DFT results

At the r2SCAN+rVV10 level, CsCaBr2Cl in I4/mmm shows a crystal density of 3.57 g/cm³, a decomposition energy (negative if stable) of 2 meV per atom and a cohesive energy of 3.85 eV/atom.
According to r2SCAN+rVV10, CsMnN2 in Fd-3m has a crystal density of 5.54 g/cm³, a decomposition energy (negative if stable) of 56 meV per atom, a cohesive energy of 3.87 eV/atom and a total density of states (TDOS) at EF of 0.44 per eV per atom.
According to DFT (r2SCAN), Sc5ZnGa2 in R-3m has a crystal density of 4.48 g/cm³, a cohesive energy of 3.83 eV/atom and a total density of states (TDOS) at EF of 0.943 per eV per atom.
According to r2SCAN+rVV10, NaBO2 in P2_1/c has a cell volume per atom of 10.1 Å^3/atom. As measured, NaBO2 (R-3c) has a volume of 11.08 Å³/atom (diffraction).